crystal, space group, method, ΔHf [eV/atom], expt.
Bi2Ga4O9 (bismuth gallium oxide), "Pbam, No. 55", MS2, -1.7, -
orthorhombic germanium disulfide, -, r2SCAN+D3, -0.4, GeS2 (phase not stated): formation enthalpy = -125.4 kJ/mol (298 K)
YCl3, C2/m, BEEF-vdW, -2.5, "formation enthalpy = -1025 kJ/mol, or -2.656 eV/atom (monoclinic)"
rock-salt silver bromide, "Fm-3m, No. 225", BLYP, -0.4, "formation enthalpy = -101 kJ/mol, or -0.523 eV/atom (298 K)"
α-cadmium sulfate, -, revPBE+D3, -1.3, formation enthalpy = -926.17 kJ/mol (298 K)
C15 NbCo2, -, r2SCAN+D4, -0.1, "formation enthalpy = -13.7 kcal/mol, or -0.198 eV/atom (298 K)"
MnP-type iridium monosilicide, -, HSE06 hybrid DFT, -0.9, "formation enthalpy = -127.6 kJ/mol (powder, high-temperature mixing calorimetry)"
CsYHgSe3 (cesium yttrium mercury selenide), "Cmcm, No. 63", PBE0, -1.4, -
Ba2GdInTe5 (barium gadolinium indium telluride), "Cmc2_1, No. 36", DFT (PBE), -1.3, -
Nd2Te3 (neodymium(III) telluride), "Pnma, No. 62", LAK, -1.6, Nd2Te3 (phase not stated): formation enthalpy = -190 kcal/mol (298 K)
intermetallic TaMn2, "P6_3/mmc, No. 194", vdW-DF3-opt2, -0.3, "formation enthalpy = -43.51 kJ/mol (C14 Laves, MgZn2-type, high-temperature direct synthesis calorimetry)"
InSb2S4Cl, "C2/m, No. 12", DFT (PBEsol), -0.5, -
Cs2Cd3Te4 (cesium cadmium telluride), "Ibam, No. 72", vdW-DF-cx, -0.7, -
intermetallic TmAu3, "Pmmn, No. 59", HSE06 hybrid DFT, -0.7, -
InI, Cmcm, "HSE06, corrected for spin-orbit coupling", -0.5, formation enthalpy = -116.3 kJ/mol (298 K)
stibnite antimony trisulfide, -, PBE0, -0.3, formation enthalpy = -157.7 kJ/mol (298 K)